Simulation summary

formula & space group & system & method & remark & result & experimental value \\
\hline
molybdenum digermanide & P6$_{2}$22 & (0001) face, film 11.2 angstroms in thickness & HSE & - & vacuum work function 4.07 eV & - \\
Cu$_{2}$Al$_{2}$Se$_{3}$Te & C2 & Bi substituting for Se (Bi$_{Se}$) (site 2 of 2), 1 out of 12 & HSE & - & calculated maximum bandgap in the neighbourhood of the Fermi energy 1.257 eV; calculated electronic gap between occupied and empty levels 0.000 eV & - \\
CsPb2Cl5 & Immm & (100) surface, 10.8 Å film & HSEsol & - & calculated minimum direct band gap 4.268 eV & - \\
AuSn$_{3}$Sb (gold tin antimonide) & P2$_{1}$/c & (100) face, film 9.6 angstroms in thickness & HSE & - & calculated E$_{gap}$ 0.00 eV & - \\
2H-YCuO$_{2}$ & P6$_{3}$/mmc & Co substituting for Cu (Co$_{Cu}$), 1 out of 8 & MS1 & - & net μ$_{spin}$ per cell 2 μB; maximum local spin moment 1.875 μB & - \\
ZrCo$_{3}$B$_{2}$ (zirconium cobalt boride) & R$\bar{3}$m & Ta substituting for Zr (Ta$_{Zr}$) (site 1 of 2), 1 out of 6 & r²SCAN & - & DOS within ~0.4 eV of E$_{F}$ 0.498 states/eV per atom & - \\
intermetallic Ni$_{2}$AuCu & I$\bar{4}$m2 & (100) face, film 5.5 angstroms in thickness & HSE & doubtful: it includes the strain energy of another functional's geometry & surface energy σ 1.06 J m-2 & - \\
intermetallic MgZr$_{4}$Cu & P4/mmm & - & r²SCAN & - & unit cell dimension a 3.160 Å; c 12.80 Å & - \\
intermetallic RhNi$_{3}$Pd$_{2}$ & P4/mmm & - & r²SCAN & - & calculated E$_{gap}$ 0.00 eV & - \\
intermetallic Pd$_{18}$Tl$_{2}$In$_{25}$ & Cm & middle impurity pair & r²SCAN & - & DOS within ~0.4 eV of E$_{F}$ 0.262 states/eV per atom & - \\
Ba$_{2}$Y$_{2}$Ge$_{2}$O & I4/mmm & - & GGA-PBEsol & - & bulk modulus K 48 GPa & - \\
intermetallic Y$_{2}$Ni$_{3}$Cu & P6$_{3}$/mmc & (10$\bar{1}$0) face, film 8.8 angstroms in thickness & r²SCAN & - & mean nearest-neighbor separation 2.554 Å; slab thickness between the outermost nuclei 7.664 Å; minimum distance between any two atoms 2.379 Å & - \\
Rb$_{2}$TeN$_{2}$ & C2/c & C substituting for N (C$_{N}$), 1 out of 12 & GGA-PBEsol & - & unit cell dimension a 10.42 Å; lattice constant b 6.018 Å; c 10.42 Å; d$_{avg}$ (doped site to nearest atom) 1.178 Å; volume change per atom 0.372 % & - \\
RbPbTlBr$_{6}$ (rubidium lead thallium bromide) & P312 & - & PET-OMAD-S (machine-learned potential) & - & ΔH$_{f}$ -1.02 eV per atom & - \\
intermetallic Mg$_{2}$ScPd$_{2}$ & P$\bar{3}$m1 & (0001) face, film 11.0 angstroms in thickness & r²SCAN & doubtful & DOS within ~0.2 eV of E$_{F}$ 0.559 states/eV per atom & - \\
Ga$_{2}$AlN$_{3}$ (gallium aluminum nitride) & P31m & Sn substituting for Ga (Sn$_{Ga}$) (site 1 of 2), 1 out of 12 & r²SCAN & - & unit cell dimension a 5.508 Å; c 5.185 Å; mean distance between the dopant and its 4 nearest neighbours 2.102 Å; volume change per atom 2.722 % & - \\
intermetallic Sr$_{2}$Ca$_{2}$MgIn$_{3}$ & R3m & - & PBEsol+D3(BJ) & doubtful: it includes the strain energy of another functional's geometry & Sr$_{4}$MgIn$_{3}$–Ca$_{4}$MgIn$_{3}$ mixing energy (R$\bar{3}$m endmembers as reference) 7.618 meV atom⁻¹ & - \\
InGa$_{4}$As$_{5}$ (indium gallium arsenide) & Cm & (010) face, film 4.1 angstroms in thickness & HSE12s & - & electron affinity (EA) 3.47 eV & - \\
Al$_{5}$GaSe$_{6}$ (aluminum gallium selenide) & Cm & - & HSE06+D3(BJ) & - & ΔH$_{f}$ -0.76 eV per atom & - \\
IrSnSe & P21/c & - & optB86b-vdW & doubtful: it includes the strain energy of another functional's geometry & ΔH$_{f}$ -0.42 eV per atom & - \\
Bi$_{2}$OS$_{2}$ & P4/nmm & - & HSE06+D3 & - & unit cell dimension a 3.927 Å; c 13.97 Å & a = 3.961, c = 13.802 Å (tetragonal layered, CeOBiS2 type, 300 K, synchrotron powder XRD) \\
intermetallic La$_{3}$Pd$_{4}$Zn$_{4}$ & C2/m & Li substituting for Pd (Li$_{Pd}$) (next to 3 La and 6 Zn), 1 out of 12 & GGA-PBEsol & - & DOS within ~0.4 eV of E$_{F}$ 0.568 states/eV per atom & - \\
intermetallic Au$_{3}$Cu$_{2}$ & C2/m & - & GGA-PBEsol & - & bulk modulus K 171 GPa & - \\
Ba$_{2}$TaS$_{2}$Se$_{2}$ & I4/mmm & (001) face, film 16.1 angstroms in thickness & HSE & doubtful: it includes the strain energy of another functional's geometry & surface energy σ 0.23 J m-2 & - \\